DFT results

According to hybrid DFT (HSE06), GeF2 in P4/nmm has a V/N of 12.6 Å^3/atom. In experiments on GeF2 (P212121), the volume is 16.73 Å³/atom (diffraction).
According to DFT (r2SCAN), BiMoN3 in Ama2 (-2% uniaxial strain along [100]) has a V/N of 15.6 Å^3/atom.
According to HSE06+D3, CO2 in R-3c (at 1 GPa) has a V/N of 13.7 Å^3/atom. Experimentally, CO2 (Pa-3) at ambient pressure has a volume of 14.82 Å³/atom (150 K, diffraction).
At the PET-OMat-S (machine-learned potential) level, TaNb2Al12 in Cm shows a V/N of 17.1 Å^3/atom.
At the HSEsol level, VSn2 in Fddd shows a V/N of 19.3 Å^3/atom. Experimentally, it has a volume of 20.24 Å³/atom (diffraction).
According to DFT (PBEsol), Ge2STe in R3m (-0.75% biaxial strain in the (0001) plane) has a V/N of 22.2 Å^3/atom.
According to PET-OMat-S (machine-learned potential), Pt5CuZn4 in P4/mmm has a V/N of 14.4 Å^3/atom.
According to EAM (force field), Fe3Cu in P6_3/mmc has a V/N of 12.1 Å^3/atom.
At the PET-OMAD-S+D3(BJ) (machine-learned potential) level, In5GaSe6 in Cm (-1% biaxial strain in the (001) plane) shows a V/N of 26.2 Å^3/atom.
At the DFT (PBEsol) level, Ru3Ga2B2 in Cmmm (+1.2% uniaxial strain along [001]) shows a V/N of 11.3 Å^3/atom.
According to rVV10, CCl3F in Pnma has a V/N of 21.7 Å^3/atom.
According to DFT (r2SCAN), Hf2GaN in R3m has a V/N of 15.3 Å^3/atom.
At the DFT (PBEsol) level, MgZn4S4Te in Imm2 shows a V/N of 21.5 Å^3/atom.
According to DFT (r2SCAN), TiCo4Cu3 in I4/mmm (at 9 GPa) (remark: doubtful) has a V/N of 11.2 Å^3/atom.
According to LDA+U, MgZnO2 in R-3m has a V/N of 9.2 Å^3/atom.
According to vdW-DF-cx, chalcopyrite CuBSe2 in I-42d (-1.5% biaxial strain in the (001) plane) has a V/N of 16.5 Å^3/atom.
At the EAM (force field) level, FePt3Ni8 in P2/m (-1.5% biaxial strain in the (100) plane) shows a V/N of 11.4 Å^3/atom.
At the DFT (r2SCAN) level, NbRuFeIn in F-43m shows a V/N of 15.1 Å^3/atom.
According to MACE-MPA-0 (machine-learned potential), Mo2Ir in Cmcm has a V/N of 15.2 Å^3/atom.
According to hybrid DFT (HSE06), Pb3SnSeTe2S in Pmm2 (+0.8% biaxial strain in the (001) plane) has a V/N of 31.1 Å^3/atom.
At the PET-OMat-S (machine-learned potential) level, Co4Cu5Ni in P2/m (+0.8% uniaxial strain along [100]) shows a V/N of 11.4 Å^3/atom.
According to SCAN+rVV10, PbGeBr4 in P2/m has a V/N of 32.0 Å^3/atom.
At the DFT (PBEsol) level, MnPtCoGe in F-43m shows a V/N of 13.2 Å^3/atom.
According to DFT (r2SCAN), Co2NiPd in P4/nmm has a V/N of 11.9 Å^3/atom.
At the DFT-LDA level, Po in R-3m (remark: doubtful) shows a V/N of 35.9 Å^3/atom. In experiments on it, the volume is 36.61 Å³/atom (diffraction).
According to DFT (r2SCAN), CuPd4In in Cmmm has a V/N of 15.1 Å^3/atom.
According to DFT (PBEsol), Co21Ga2B6 in Fm-3m (at 2 GPa) has a V/N of 9.5 Å^3/atom.
According to PET-OMat-S (machine-learned potential), IrCo4Ag3 in P3m1 has a V/N of 14.0 Å^3/atom.
According to DFT (PBEsol), ZnAs2 in P-3m1 has a V/N of 18.4 Å^3/atom. In experiments on ZnAs2 (P21/c), the volume is 23.29 Å³/atom (diffraction).
According to hybrid DFT (HSE06), GaAl4N5 in I4/m (-1.5% uniaxial strain along [100]) has a V/N of 8.4 Å^3/atom.
According to DFT-LDA, C10Br8 in P2_1/c has a V/N of 20.0 Å^3/atom. As measured, C10Br8 (Pbcn) has a volume of 20.44 Å³/atom (100 K, diffraction).
According to hybrid DFT (HSE06), CsNaBr2 in P4/nmm (-0.75% biaxial strain in the (001) plane) has a V/N of 39.0 Å^3/atom.